SnO₂ (C2/m, monoclinic) | AM05 | volume 14.7 Å³ per atom [experiment: SnO2 (P42/mnm): volume = 11.92 Å³/atom (diffraction)]
Nb4TaMo3 (P4/mmm) | r²SCAN | volume 17.0 Å³ per atom
AuAlS₂ (R3̄m, rhombohedral) | GGA-PBEsol | volume 19.0 Å³ per atom
Cs₂ScAlTe₄ (C2, monoclinic), +2% biaxial strain in the (001) plane | MACE-MPA-0 (machine-learned potential) | volume 45.8 Å³ per atom
B2Al2NP3 (C2) | GGA-PBEsol | volume 13.2 Å³ per atom
TiSiP₂ (Pm, monoclinic) | rVV10 | volume 15.6 Å³ per atom
Heusler ZrPd₂Al (Fm3̄m, cubic), +3% biaxial strain in the (001) plane | r²SCAN | volume 16.8 Å³ per atom
Al₂In₂PAs₃ (C2/m, monoclinic), +3.6% biaxial strain in the (001) plane | GGA-PBEsol | volume 20.6 Å³ per atom
Au2Cu3In (P-62m) | LDA | volume 14.5 Å³ per atom
ordered TaAs₀.₅P₀.₅ (Pmc2₁, orthorhombic) | AM05 | volume 16.4 Å³ per atom
Ti3TaNb2W3Al3 (Imm2) | HSE06 | volume 16.3 Å³ per atom
CsRbLi₂Te₂ (P4mm, tetragonal) | r2SCAN+D3(BJ)-ATM | volume 33.4 Å³ per atom
TiMoS₃Se (P3m1, trigonal), +2.25% uniaxial strain along [11-20] | BEEF-vdW | volume 21.0 Å³ per atom
WMo₂STe₅ (Cm, monoclinic) | rVV10 | volume 25.5 Å³ per atom
PtNi₂Co₃ (P4/mmm, tetragonal) | GGA-PBEsol | volume 11.4 Å³ per atom
WO₂Cl₂ (Pmc2₁, orthorhombic), -3% biaxial strain in the (100) plane | r2SCAN+rVV10 | volume 22.3 Å³ per atom
TiNb3W2Al2 (I4mm) | PET-OMAD-S (machine-learned potential) | volume 16.4 Å³ per atom
L12 NbAl₃ | HSE06 | volume 15.7 Å³ per atom
Hf₄AlSnC₂ (P6̄m2, hexagonal) | LDA | volume 16.3 Å³ per atom
CsKAsH (P3m1) | LDA (remark: doubtful: it relaxed to a cell whose proportions differ from the given one's by over 8%) | volume 28.8 Å³ per atom
Ca2Cu2In (Immm) | PET-OMat-S (machine-learned potential) | volume 22.7 Å³ per atom
ordered In₀.₅Al₀.₅Sb (R3m, rhombohedral), +0.75% biaxial strain in the (0001) plane | r²SCAN | volume 32.6 Å³ per atom
SrAuSb (Amm2, orthorhombic) | PET-OMAD-S (machine-learned potential) | volume 27.6 Å³ per atom [experiment: SrAuSb (P63/mmc): volume = 27.40 Å³/atom (diffraction)]
ordered Si₀.₅Sn₀.₅ (Pmma, orthorhombic), +1.2% biaxial strain in the (001) plane | OFR2 | volume 27.0 Å³ per atom
TaNb₃V (Cm, monoclinic) | GGA-PBEsol | volume 16.7 Å³ per atom
Ti₂WNi (P4/mmm, tetragonal) | HSE06 | volume 14.7 Å³ per atom
Si₃P₄ (P6₃/m, hexagonal) | r2SCAN+SOC | volume 21.5 Å³ per atom
TiIrRhIn (I-4m2), -0.5% biaxial strain in the (001) plane | r²SCAN | volume 15.5 Å³ per atom
SnPbGeTe₃ (Cc, monoclinic) | r²SCAN | volume 32.6 Å³ per atom
Ti₂NbAu (P4/mmm, tetragonal) | TM | volume 16.8 Å³ per atom
LiCd2InS4 (I-42m) | HISS | volume 23.8 Å³ per atom
PbTe (P6₃/mmc, hexagonal), +1.6% uniaxial strain along [11-20] | MS2 | volume 34.1 Å³ per atom [experiment: unstrained PbTe (Fm-3m): volume = 33.36 Å³/atom (120 K, diffraction)]